| Formula | Space group | observed | Theory | Remark | Result |
|---|---|---|---|---|---|
| Ca$_2$CuGe$_4$Ru$_3$ | #115 | - | linear response in PBEsol | - | electron-phonon coupling λ 0.39 |
| potassium metaarsenate (KAsO$_3$) | #19 | - | r²SCAN | - | density 3.06 g/cm³; energy above competing phases 10 meV/atom; cohesive energy 4.11 eV/atom |
| tungsten oxydichloride (WOCl$_2$) | #136 | - | r2SCAN+U | the magnetic order is undecided | net moment 0.50 μB per atom |
| monoclinic Cu$_2$S$_3$Si | #9 | - | r2SCANh | - | volume 17.5 Å³ per atom |
| In$_3$KS$_4$ | #97 | - | r2SCAN with spin-orbit coupling | - | band gap with spin-orbit coupling in r2SCAN 1.94 eV |
| Br$_3$Cu$_2$La$_6$Os$_6$ | #156 | - | GGA-PBE | - | volume 27.4 Å³ per atom |
| PdPtS$_2$ | #47 | - | HSE | - | calculated band gap 1.06 eV |
| spinel magnesium orthogermanate | - | - | GGA-PBE | - | energy of formation -2.31 eV per atom |
| sodium nickelate (NaNiO$_2$) | #59 | NaNiO2 (C2/m): volume = 9.98 Å³/atom (diffraction) | r2SCAN+U | - | volume 9.9 Å³ per atom |
| GaNb$_6$Zr$_3$ | #99 | - | GGA-PBE | - | density 7.74 g/cm³; energy above competing phases 56 meV/atom; cohesive energy 6.40 eV/atom; states at Fermi level 1.50 per eV per atom |
| LiSnBO3 | P-1 | - | HSE | - | calculated band gap 3.17 eV |
| Lu$_2$O$_{11}$Te$_4$ | #15 | - | r²SCAN | - | energy of formation -1.97 eV per atom |
| CdNi$_4$Ti | #216 | - | r²SCAN | - | volume 12.6 Å³ per atom |
| P$_2$SiSn | #160 | - | r²SCAN | - | energy of formation 0.03 eV per atom |
| GeIrNb | #62 | - | r²SCAN | - | energy of formation -0.59 eV per atom |
| CEuMoN | #160 | - | GGA-PBE | - | largest atomic moment 6.24 μB; magnetisation 0.00 T; size of the spin polarisation at Fermi level 0.0 %; lead of parallel spins over the best other order -6 meV per magnetic atom |
| NiAs-type chromium monosulfide | - | - | r2SCAN+rVV10 | - | net moment 0.00 μB per atom |
| BiGeTe3 | P-31m | - | HSE | - | calculated band gap 0.75 eV |
| YHBr2 | P63/mmc | - | derived from G0W0 with the Bethe-Salpeter equation (from r2SCAN) | - | calculated mismatch between the optical gap and 4.4 eV 0.63 eV |
| HfK$_2$S$_3$ | #62 | - | r²SCAN | - | energy of formation -1.73 eV per atom |
| LaO$_6$SrTaV | #7 | - | r²SCAN | - | calculated least direct gap 1.18 eV |
| CrMnS$_2$ | #12 | - | r2SCAN+rVV10 | - | net moment 0.00 μB per atom |
| La$_2$MnOTh | #123 | - | r²SCAN | - | energy of formation -1.11 eV per atom |
| MoSeCl3 | C2/c | - | GGA-PBE | - | energy of formation -0.81 eV per atom |